* NiO in Fm-3m, No. 225: r2SCAN+U shear modulus μ 107.8 GPa, Young's modulus E 277 GPa [measured: shear modulus = 90.77 GPa (single crystal, 298 K), Young's modulus = 231.9 GPa (single crystal, 298 K)]
* LaOS in Cmce, No. 64: PBE D_calc 5.26 g/cm3, energy relative to competing phases -2 meV/atom, cohesive energy 6.11 eV atom⁻¹